- tetragonal ScCsTe₂ [I4/mcm]: r²SCAN shear modulus 9 GPa, Young's modulus 22 GPa
- Cu4BeSi2S7 [Cc]: HSE06 calculated band gap 1.85 eV
- cation-ordered wurtzite WZn₃N₄: DD-RSH-CAM with spin-orbit coupling calculated band gap 4.21 eV [experiment: band gap = 4.0 eV (powder, diffuse reflectance)]
- tetragonal Sn₂CsBr₅ [I4/mcm], (101) facet: r²SCAN+rVV10 surface energy 0.21 J/m2
- triclinic LaSr₁₂Ba₄AsS₁₆ [P-1]: r²SCAN+rVV10 volume 28.6 Å³/atom
- trigonal Sc₆NaN₂ [P3]: r²SCAN (remark: the magnetic order is undecided) largest atomic moment 0.48 μB, magnetisation 0.00 T, size of the spin polarisation at Fermi level 0.00 %, lead of parallel spins over the best other order -2 meV per magnetic atom
- Ti7O13 [C2/m]: r²SCAN density 4.05 g/cm³, energy above competing phases 29 meV/atom, cohesive energy 6.75 eV/atom, states at Fermi level 0.23 per eV per atom [experiment: Ti7O13 (triclinic, P-1): cohesive energy = 6.5599 eV per atom (0 K)]
- CsCa3Nb4O13 [Pmc21]: r²SCAN formation energy -3.08 eV/atom
- tetragonal TaAg₃O₄ [P4₁22]: r²SCAN calculated least direct gap 1.48 eV
- M'-yttrium tantalate: r²SCAN density 7.53 g/cm³, energy above competing phases -67 meV/atom, cohesive energy 7.47 eV/atom [experiment: YTaO4 (M' monoclinic, P2/c): density = 7.55 g/cm³ (lightly doped phosphor)]
- InAl(BO3)2 [R-3]: HSE06 calculated band gap 6.00 eV
- monoclinic rubidium orthoborate (Rb₃BO₃) [P2₁/c], (10-2) facet: G0W0@r²SCAN, with the vacuum from r²SCAN electron affinity by G0W0 -1.07 eV, ionisation energy by G0W0 at the most stable face 4.39 eV
- rhombohedral Sn₂SbTe [R3m]: r²SCAN+rVV10 formation energy -0.12 eV/atom
- orthorhombic FeScGe₂ [Pbam]: r²SCAN bulk modulus 106 GPa
- rhombohedral V₂BaTl₄O₈ [R-3m]: r²SCAN calculated band gap 3.20 eV
- monoclinic SnAuMgNaO₄ [P2₁/c]: r²SCAN bulk modulus 118 GPa
- orthorhombic Ti₃AlO₈ [Pmmn], (201) facet, on: anion: r²SCAN+U adsorption energy of H on an anion -2.85 eV
- tetragonal SnNi₂Zr₂ [P4₂/mnm]: r²SCAN volume 17.0 Å³/atom [experiment: SnNi2Zr2 (P4/mbm): volume = 17.05 Å³/atom (diffraction)]
- orthorhombic AuCa [Pnma], (101) facet: r²SCAN surface energy 0.76 J/m2
- LiCuSiS3 [Cc]: r²SCAN+rVV10 formation energy -0.87 eV/atom
- monoclinic Zn₁₅SrS₁₆ [P2₁]: r²SCANh density 4.03 g/cm³
- tetragonal rubidium tetrafluoroaluminate (RbAlF₄) [P4/mbm]: r²SCAN+rVV10 shear modulus 39 GPa, Young's modulus 96 GPa
- monoclinic Bi₂Ba₇KSbTe₃ [P2₁/m]: r²SCAN+rVV10 magnetic moment 0.00 μB/atom
- rhombohedral GaTi₂P₃O₁₂ [R-3c]: r²SCAN electron self-trapping energy 0.95 eV, depth of the self-trapped electron's level 1.75 eV
- rhombohedral BiBa₂I [R-3m], Hᵢ: the study of a defect (r²SCAN, against HSE06's band edges) defect's formation energy in mid-gap, under the growth that favours it 1.26 eV
- triclinic W₁₁Cu₂₁Se₄S₄₀ [P1]: r²SCAN density 4.77 g/cm³, energy above competing phases 27 meV/atom, cohesive energy 4.44 eV/atom
- triclinic ordered In₀.₅Al₀.₅N [P1]: r²SCAN+rVV10 shear modulus 85 GPa, Young's modulus 220 GPa
- rhombohedral Cr₃Fe₂O₁₂ [R-3]: r²SCAN+U shear modulus 22 GPa, Young's modulus 52 GPa
- orthorhombic Sr₅Ge₂Te₂ [Cmce]: r²SCANh magnetic moment 0.00 μB/atom
- monoclinic Ba₃Si₂O₇ [C2/c]: HSE06 calculated least direct gap 5.90 eV
- GaN [Pbca]: r²SCAN volume 11.5 Å³/atom [experiment: GaN (P63mc): volume = 11.52 Å³/atom (diffraction)]
- triclinic AuPt₇Sb₁₆ [P-1]: r²SCAN+rVV10 calculated band gap 0.00 eV